Calculated properties

Mn2Ir3Au3 (space group P-4m2, No. 115)
functional: PW91
near-Fermi-level density of states (DOS, window half-width ≈ 0.2 eV): 0.847 states/eV per atom
spin polarization near the Fermi level: 42.36 %
largest local magnetic moment (spin contribution): 3.696 μB

Pb3CdS4 (space group R-3m, No. 166), (0001) in-plane biaxial strain of +3%, no out-of-plane cell relaxation
functional: GGA-PBE
CBM effective mass: 0.19 m_e

Sr4VNbO8 (space group Cmmm, No. 65)
functional: PBE+U
unit-cell edge length a: 5.692 Å
lattice parameter b: 12.71 Å
c-axis length: 5.652 Å

ordered Cd0.5Zn0.5WO4 (space group P2, No. 3), -1.2% uniaxial strain parallel to [100]
functional: GGA-PBEsol
unit-cell edge length a: 4.780 Å
lattice parameter b: 5.874 Å
c-axis length: 5.020 Å
mass density: 7.936 g/cm³
mean NN distance: 1.894 Å
shortest Zn–neighbor distance in the first coordination shell: 2.045 Å

ordered ZnSn0.5Ge0.5O3 (space group R3, No. 146), -1.6% (0001) biaxial strain
functional: GGA-PBEsol
unit-cell edge length a: 5.078 Å
c-axis length: 13.79 Å
mass density: 6.766 g/cm³
mean NN distance: 1.930 Å
shortest Zn–neighbor distance in the first coordination shell: 1.962 Å
largest Zn–ligand distance in the first coordination shell: 1.979 Å

Sn2CGe (space group P3m1, No. 156)
functional: GGA-PBE
bulk modulus B: 62 GPa

PbBr2, sheet
functional: GGA-PBEsol
CBM effective mass: 0.32 m_e

ordered W0.5Mo0.5Se2, two-dimensional crystal, in-plane uniaxial ε = +2.25%, ⊥ shortest lattice translation, other dimensions kept constant
functional: GGA-PBE
mean NN distance: 2.547 Å
height difference Δz between the highest and lowest atoms: 3.323 Å
shortest W–neighbor distance in the first coordination shell: 2.549 Å
largest W–ligand distance in the first coordination shell: 2.557 Å

PdNi3Si8 (space group Cmmm, No. 65)
functional: SevenNet-0 (machine-learned potential)
min. optical phonon freq. at Γ (imag. as negative): -29.42 cm^-1

GeHf3O8 (space group P3, No. 143)
functional: GGA-PBEsol
calculated band gap: 4.65 eV

Na2PdC2 (space group P-3m1, No. 164), +2% (0001) biaxial strain
functional: GGA-PBEsol
perpendicular strain ε_⊥ along the (0001) normal: -0.166 %

wurtzite InP (space group P63mc)
functional: PBE+D3(BJ)
average volume per atom: 25.8 Å^3/atom
lab value: InP (F-43m): volume = 25.41 Å³/atom (diffraction)

CuGaSe2 (space group I41/amd, No. 141)
functional: r2SCAN meta-GGA
remark: doubtful: it includes the strain energy of another functional's geometry
E_f: -0.32 eV/atom
lab value: CuGaSe2 (I-42d): formation enthalpy = -316.6 kJ/mol

V2N (space group P42/mnm)
functional: GGA-PBE
min. optical phonon freq. at Γ (imag. as negative): -103.8 cm^-1

ordered MoS0.75SeTe0.25 (space group P3m1, No. 156)
functional: GFN1-xTB (tight binding)
remark: doubtful: it relaxed to a cell whose proportions differ from the given one's by over 8%
min. optical phonon freq. at Γ (imag. as negative): 13.73 cm^-1

ordered GaP0.5As0.25Sb0.25 (space group Amm2, No. 38), +3% uniaxial strain parallel to [100]
functional: GFN1-xTB (tight binding)
strain energy per atom: 5.496 meV per atom
tension-positive uniaxial stress: 2.283 GPa

ordered Mo0.25W0.75S2 (space group R3m, No. 160), -2.25% (0001) biaxial strain
functional: HSE06 hybrid DFT
calculated band gap: 1.53 eV
lab value: Mo0.25W0.75S2 (R3m): band gap = 2.27 eV (nanostructure, 1 layer, 295 K, scanning tunnelling spectroscopy)

Cd3ZnSe2Te2 (space group P3m1)
functional: Stillinger-Weber (force field)
min. optical phonon freq. at Γ (imag. as negative): 36.93 cm^-1

Na2PtO6 (space group R-3, No. 148)
functional: GGA-PBE
calculated band gap: 0.92 eV

TaNbMoP3 (space group P3m1)
functional: GGA-PBE
near-Fermi-level density of states (DOS, window half-width ≈ 0.2 eV): 0.382 states/eV per atom

Ti (space group P6/mmm, No. 191), +1% uniaxial strain parallel to [11-20]
functional: r2SCAN meta-GGA
remark: without LO-TO splitting
ω_max(Γ): 234 cm^-1

PbAl2HfO6 (space group P4/mmm, No. 123)
functional: r2SCAN+rVV10
hole eff. mass (directional harmonic avg.): 0.474 m_e
G_Hill: 137.8 GPa
isotropic Young's modulus in the Voigt–Reuss–Hill (VRH) scheme: 342.2 GPa
single-crystal elastic constant C11: 379.8 GPa
single-crystal elastic constant C12: 167.9 GPa

Tl9Sb2AsS9 (space group P3m1), +3% biaxial strain in the (11-20) plane, other dimensions held
functional: GGA-PBE
remark: doubtful
CBM effective mass: 0.46 m_e

NbW2MoSe8 (space group Pmm2, No. 25)
functional: r2SCAN+D3(BJ)
remark: doubtful: the average over energy may be far from the value at the Fermi level itself, and can even change the other way
near-Fermi-level density of states (DOS, window half-width ≈ 0.4 eV): 0.234 states/eV per atom

L12 Fe3Al (space group Pm-3m), spins alternating (111) planes
functional: AM05
total magnetic moment per atom: 0.00 Bohr magnetons per atom
lab value: Fe3Al (Fm-3m): saturation moment per atom = 1.3 μB

Ca3VO4 (space group Pm-3m)
functional: CHGNet 0.3.0 (machine-learned potential)
average volume per atom: 13.4 Å^3/atom

ordered In0.5Ga0.5P0.5As0.5 (space group P-4m2, No. 115)
functional: PET-MAD-S 1.6 (machine-learned potential)
average volume per atom: 24.2 Å^3/atom

ordered ZrS0.25Se1.5Te0.25 (space group Pm, No. 6)
functional: PBE+D3(BJ)
mass density: 5.592 g/cm³
mean NN distance: 2.664 Å
unit-cell edge length a: 6.360 Å
lattice parameter b: 3.672 Å
c-axis length: 12.69 Å
interaxial angle β in the conventional cell: 90.03 degrees

Nb2SiN (space group P4/mmm, No. 123)
functional: GGA-PBE
min. optical phonon freq. at Γ (imag. as negative): -166.0 cm^-1

TiHfNbN3 (space group P3m1, No. 156)
functional: SCAN
average volume per atom: 10.6 Å^3/atom

NbCoSi2 (space group Pmmm, No. 47), lattice fixed to that of HfCoSi2
functional: r2SCAN meta-GGA
total magnetic moment per atom: 0.29 Bohr magnetons per atom

ordered Sn0.125Si0.875C (space group P3m1, No. 156)
functional: AM05
calculated band gap: 0.80 eV